{"compound": "AlNiS7Y3", "space_group": "P6_3, no. 173", "system": "-2% (0001) biaxial strain", "method": "PBE", "remark": "not the ground state; doubtful", "maximum local spin moment [μ_B]": 0.036}
{"compound": "fcc silver", "method": "LDA", "C44 [GPa]": 57.88, "experiment": "C44 46.4 GPa (single crystal, 300 K, ultrasonic pulse-echo)"}
{"compound": "BiCa2Cl", "space_group": "P3m1, no. 156", "method": "PBEsol", "effective mass of electrons [mₑ]": 0.23}
{"compound": "Li2N4NbTa", "space_group": "C2/m, no. 12", "method": "LDA", "calculated direct gap Eg,dir [eV]": 1.048}
{"compound": "dhcp aluminum", "method": "revPBE", "calculated energy band gap [eV]": 0.00, "experiment": "Al (Fm-3m): band gap 0 eV (a metal, no gap)"}
{"compound": "HfN2Zr", "space_group": "P-6m2, no. 187", "system": "-2% (0001) biaxial strain", "method": "PBE", "remark": "doubtful", "mean Fermi speed [10⁵ m/s]": 4.888}
{"compound": "cubic perovskite europium titanate", "system": "at 3 gigapascals", "method": "PBEsol", "maximum local spin moment [μ_B]": 6.490}
{"compound": "SnO2", "space_group": "Fddd", "method": "HSE06@PBE", "calculated direct gap Eg,dir [eV]": 3.785, "experiment": "SnO2 (rutile, P42/mnm): band gap 3.54 eV (298 K, direct)"}
{"compound": "O5TaV", "space_group": "Pm, no. 6", "method": "GW (G₀W₀@PBEsol)", "calculated energy band gap [eV]": 2.12}
{"compound": "hcp scandium", "space_group": "P6_3/mmc, no. 194", "method": "revPBE+SOC", "density of states within about 0.2 eV of the Fermi energy [states/eV per atom]": 1.935}
{"compound": "AlGaNP", "space_group": "Pmm2, no. 25", "method": "r2SCAN", "theoretical density [g/cm^3]": 3.889, "average nearest-neighbor distance ⟨dNN⟩ [angstrom]": 2.066, "unit-cell edge length a [angstrom]": 3.487, "unit cell dimension b [angstrom]": 3.536, "c lattice constant [angstrom]": 4.906, "avg. NN distance at the P site (6 neighbors) [angstrom]": 2.670}
{"compound": "AsBa2O6Ta", "space_group": "Fm-3m, no. 225", "method": "LDA", "enthalpy of formation [eV/atom]": -2.82}
{"compound": "SnSeTe", "system": "sheet, on the lattice of MoSeTe", "method": "HSE06", "remark": "doubtful: this k-mesh is coarse for a metal", "work function φ [eV]": 5.90}
{"compound": "As2CaV2", "space_group": "P-3m1, no. 164", "system": "+0.75% (0001) biaxial strain", "method": "PBE", "volume per atom [Å³ per atom]": 19.9}
{"compound": "FeO6RuSb2", "space_group": "R3, no. 146", "method": "PET-OMat-S (machine-learned potential)", "bulk modulus B0 [GPa]": 49}
{"compound": "O6Sn2TiZr", "space_group": "P4mm, no. 99", "method": "PBE", "volume per atom [Å³ per atom]": 14.3}
{"compound": "Al7Te10", "space_group": "R32", "method": "PBE+D3(BJ)", "directional harmonic mean hole mass ⟨1/mh*⟩⁻¹ [mₑ]": 2.581}
{"compound": "wurtzite InN", "space_group": "P63mc", "method": "HSE06", "calculated direct gap Eg,dir [eV]": 0.564, "experiment": "band gap 0.7 eV (300 K, direct)"}
{"compound": "Si4TiW", "space_group": "F222, no. 22", "method": "PBEsol", "volume per atom [Å³ per atom]": 13.5}
{"compound": "AlCu3InO6", "space_group": "R3m, no. 160", "method": "SevenNet-l3i5 (machine-learned potential)", "volume per atom [Å³ per atom]": 11.7}
{"compound": "willemite-II silicon nitride", "system": "+2% (001) biaxial strain", "method": "GFN1-xTB (tight binding)", "energy difference ΔE with respect to the unstrained lattice [meV per atom]": 7.739, "⟨σ∥⟩ (tension positive) [GPa]": 5.923}
{"compound": "Bi2S", "space_group": "P-3m1, no. 164", "method": "PBE+D3(BJ)", "theoretical density [g/cm^3]": 8.754, "average nearest-neighbor distance ⟨dNN⟩ [angstrom]": 2.958, "unit-cell edge length a [angstrom]": 4.088, "c lattice constant [angstrom]": 23.59, "d_avg (S site to first-shell neighbours) [angstrom]": 2.947}
{"compound": "AuO6SbZn3", "space_group": "R-3c, no. 167", "method": "PBE", "remark": "doubtful: it includes the strain energy of another functional's geometry", "enthalpy of formation [eV/atom]": -0.82}
{"compound": "Si7Sn3", "space_group": "I-4m2, no. 119", "system": "uniaxial strain ∥ [001]: +1.5%", "method": "PET-OMAD-S (machine-learned potential)", "volume per atom [Å³ per atom]": 23.9}
{"compound": "C54 titanium disilicide", "system": "+1.5% (001) biaxial strain", "method": "PET-OMAD-S (machine-learned potential)", "energy difference ΔE with respect to the unstrained lattice [meV per atom]": 5.362, "⟨σ∥⟩ (tension positive) [GPa]": 4.051}
{"compound": "Cl2Mg4NSb", "space_group": "I-4m2, no. 119", "method": "PBEsol", "volume per atom [Å³ per atom]": 19.4}
{"compound": "WSeTe", "system": "sheet", "method": "PBEsol", "calculated direct gap Eg,dir [eV]": 1.494}
{"compound": "Ge2PbSi7", "space_group": "R3m, no. 160", "method": "PBEsol", "volume per atom [Å³ per atom]": 22.1}
{"compound": "Ge2Si3Sn", "space_group": "P3m1, no. 156", "system": "uniaxial strain ∥ [1-100]: +0.75%", "method": "LDA", "volume per atom [Å³ per atom]": 22.4}
{"compound": "yttrium orthoaluminate (YAlO3)", "space_group": "I4/mcm, no. 140", "method": "PBE0@PBE", "calculated direct gap Eg,dir [eV]": 6.293}
{"compound": "CoNiSi8V2", "space_group": "R3m, no. 160", "method": "SevenNet-l3i5 (machine-learned potential)", "enthalpy of formation [eV/atom]": -0.36}
{"compound": "silver bismuth sulfide (AgBiS2)", "space_group": "P3m1, no. 156", "method": "rev-vdW-DF2", "unit-cell edge length a [angstrom]": 4.618, "c lattice constant [angstrom]": 6.025, "theoretical density [g/cm^3]": 5.685, "average nearest-neighbor distance ⟨dNN⟩ [angstrom]": 2.558, "experiment": "AgBiS2 (matildite, P-3m1): density 6.9 g/cm³ (specific gravity of mineral)"}